Computed values

## titanium, (10-10) surface slab, about 14 Å thick, with Ta for the outermost Ti
PBEsol results
remark: doubtful
work function: 4.0 eV

## rock-salt ZrN (Fm-3m), (001) surface, 11.4 Å film
rev-vdW-DF2 results
remark: doubtful: it includes the strain energy of another functional's geometry
surface energy: 1.7 J/m2

## LiC (Immm), neutral Li on the C site (Li(C)), 32-atom cell, C-rich
PBE results
formation energy: 4.0 eV

## C49 zirconium disilicide (001), 5.5 Å film
r2SCAN+rVV10 results
remark: doubtful
density of states within about 0.2 eV of the Fermi level: 0.434 states/eV per atom

## bcc Fe (Im-3m), (001) surface, 9.8 Å film
PBEsol results
work function: 4.0 eV
expt.: work function 4.67 eV ((001) face)

## LiAuAsCl (010) (Pmmn), 11.9 Å film
PBE results
remark: doubtful: it includes the strain energy of another functional's geometry
surface energy: 0.4 J/m2

## rhombohedral elemental bismuth
PBE results
lattice constant a: 4.583 Å
lattice constant c: 12.16 Å
expt.: a = 4.546, c = 11.862 Å (trigonal)

## Co2AgCu (010) (Cm), 7.7 Å film
PBEsol results
surface energy: 1.9 J/m2